First-principles data

formula; space group; system; expt.; theory; remark; result
hexagonal GaAuZr; P6_3mc, #186; (11-20)-oriented surface, t_film = 8.7 Å; -; DFT-PBEsol; -; γ_surf 1.91 J/m2
hieratite (K2SiF6); -; -; formation enthalpy = -3.404 eV/atom (298.15 K, National Bureau of Standards evaluated thermochemical data); DFT-PBEsol; -; formation energy -3.19 eV atom⁻¹
monoclinic CoTiSi; P2_1/m, #11; (010)-oriented surface, t_film = 7.3 Å; -; DFT-HSE06; doubtful: it includes the strain energy of another functional's geometry; γ_surf 2.80 J/m2
Ca2MgZn4Al3; P-4m2; neutral Zn-on-Al antisite (5-fold site), 30-atom cell, from the pure elements; -; r2SCAN+D3(BJ)-ATM; -; formation energy 0.08 eV
tetragonal Pt2Co; I4_1/amd, #141; (001)-oriented surface, t_film = 11.4 Å; -; r2SCAN+rVV10; -; vacuum work function 5.24 eV
WMo3C4; Pmn21; -; -; DFT-PBEsol; -; formation energy -0.23 eV atom⁻¹
hexagonal HgPdLa; P-62m, #189; (10-10)-oriented surface, t_film = 13.4 Å; -; DFT-r2SCAN; -; "mean nearest-neighbour distance 2.900 Å; extent of the slab's atomic coordinates along the surface normal 11.62 Å; shortest interatomic contact 2.816 Å"
tetragonal Al2AgZr2; P4/mbm, #127; (100)-oriented surface, t_film = 6.6 Å; -; HISS; -; calculated electronic band gap 0.00 eV
tetragonal RuGeSi; P4/nmm, #129; (001)-oriented surface, t_film = 5.4 Å; -; DFT-HSE06; -; average DOS within approximately ±0.2 eV of the Fermi level 0.432 states/eV per atom
LaIr2Al2; -; (100) film, about 8 Å thick (on the ordered crystal's own axes), with Cd for the outermost Al; -; HISS; -; calculated electronic band gap 0.00 eV
monoclinic ZnPtZr4; C2/m, #12; (100)-oriented surface, t_film = 21.7 Å; -; DFT-PBEsol; -; vacuum work function 4.14 eV
rhombohedral Co7Ir; R-3m, #166; (11-20)-oriented surface, t_film = 6.3 Å; -; DFT-r2SCAN; doubtful: the cells may be in different spin or electronic states, so their differences needn't come from the stated change; "average DOS within approximately ±0.2 eV of the Fermi level 0.925 states/eV per atom; spin polarization P close to the Fermi level -55.73 %; maximum site-projected spin moment 2.124 μB"
monoclinic PtZrSe4; C2/m, #12; 2D slab, 2 monolayers; -; r2SCAN+D3(BJ); -; energy of cleavage 0.37 J/m2
monoclinic SbTeBr; C2/m, #12; substitutional Bi on the Te site (Bi_Te), site fraction 1/12; -; vdW-DF; doubtful; "total magnetic moment per cell 0.028 μB; maximum site-projected spin moment 0.006 μB"
rhombohedral RhBiF6; R-3, #148; -; -; PBEsol+DMFT; -; "highest long-lived on-site d-electron moment in the paramagnetic (PM) phase 0.027 μB; largest instantaneous d-shell magnetic moment 0.795 μB"
PdSe6I2; -; 2D slab; -; HSE06+D3(BJ); -; E_vac − E_VBM 6.18 eV